crystal, space group, case, measured, functional, remark, result
trigonal Ta3NbS8, P-3m1, -, -, r2SCAN+D3(BJ), -, formation energy -1.27 eV/atom
CdZnSeS, I212121, -, -, PBE, -, formation energy -0.67 eV/atom
rhombohedral Ti8C5, R-3m, -, "a = 6.115, c = 14.9 Å (trigonal ordered)", PBEsol, -, lattice constant a 6.075 Å; lattice constant c 14.73 Å
monoclinic BiSb5Te9, Cm, "nanosheet, 1 layer", -, HSEsol, -, ionization potential 5.35 eV
YLuCl6, -, "tellurium substitutional on chlorine (Te_Cl) in a sheet, 1 in 24", -, RPBE, -, electron affinity 5.51 eV
trigonal TiTaNb2C2, P3m1, "neutral vacant titanium site (Va_Ti), 24-atom cell, from the pure elements", -, PBEsol, -, formation energy 5.03 eV
HfSnS4, Imma, "neutral Hf-on-Sn antisite, 24-atom cell, from the pure elements", -, RPBE, doubtful: it includes the strain energy of another functional's geometry, formation energy -3.81 eV
NiAs-type CrTe (11-20), -, 4.0 Å film, -, r2SCAN, -, magnetic moment 2.00 μB/atom
rock-salt ZnO (001), Fm-3m, 8.5 Å film, bulk ZnO (P63mc): band gap 3.37 eV (300 K), PBE0@PBE, -, calculated smallest direct gap 4.493 eV
orthorhombic Ti2CSi (010), Pmc21, 14.1 Å film, -, r2SCAN, -, surface energy 2.27 J/m2
orthorhombic Ti2NbCN2 (001), Immm, 4.6 Å film, -, PBEsol, -, density of states within about 0.2 eV of the Fermi level 0.439 states/eV per atom
Sc4SeTeS4, -, nanosheet, -, PBE, -, energy of mixing from Sc4SeTe5 and Sc4SeS5 as such sheets 41.99 meV/atom
cubic Ba2ZrSnO6, Fm-3m, "neutral vacant tin site (Va_Sn), 40-atom cell, from the pure elements", -, MACE-MPA-0+D3(BJ) (machine-learned potential), -, formation energy 10.86 eV
rhombohedral Mn2Pt2SnSb, R3m, "chromium substitutional on manganese (Cr_Mn) (site 1 of 2), 12.5% Cr", -, PBEsol, -, lattice constant a 4.325 Å; lattice constant c 21.21 Å; mean distance from the doped site to its 4 nearest neighbours 2.654 Å; change in volume per atom -0.059 %
tetragonal Ti3NbN4, P4/mmm, -, -, MACE-MPA-0 (machine-learned potential), -, lowest optical phonon at the zone centre (negative if imaginary) 97.05 cm⁻¹
orthorhombic LaTaN2O (110), Fmmm, 11.2 Å film, "bulk LaTaN2O (alloy, Imma): band gap 2.0 eV (optical measurement)", HSEsol, -, calculated smallest direct gap 2.122 eV
L12 Pd3Fe (111), -, 4.5 Å film, -, MACE-MPA-0 (machine-learned potential), -, surface energy 1.38 J/m2
Ba2LaNbO6, C2/m, "(010) surface, 9.2 Å film", -, PBE, -, calculated band gap 2.09 eV
tetragonal SnO2 (100), P42/nmc, 7.2 Å film, "SnO2 (rutile, P42/mnm): ionisation energy 8.5 eV", r2SCAN, -, ionization potential 7.04 eV
tetragonal Co2PdNi2 (110), I4mm, 5.3 Å film, -, r2SCAN, -, magnetic moment 1.18 μB/atom
Cu (001), -, 8.9 Å film, "Cu (Fm-3m): mean surface energy 1.6 J/m² (just below melting point, approximate)", EAM (force field), -, surface energy 1.29 J/m2
monoclinic AgAlSSe (010), Cc, 4.1 Å film, -, PBEsol, -, surface energy 0.36 J/m2
orthorhombic WMoSSe3, Pmn21, "nanosheet, 3 layers", -, r2SCAN+D3(BJ), doubtful, ionization potential 4.67 eV
monoclinic Co6Pd (100), C2/m, 11.7 Å film, -, PET-OMat-S (machine-learned potential), -, surface energy 2.49 J/m2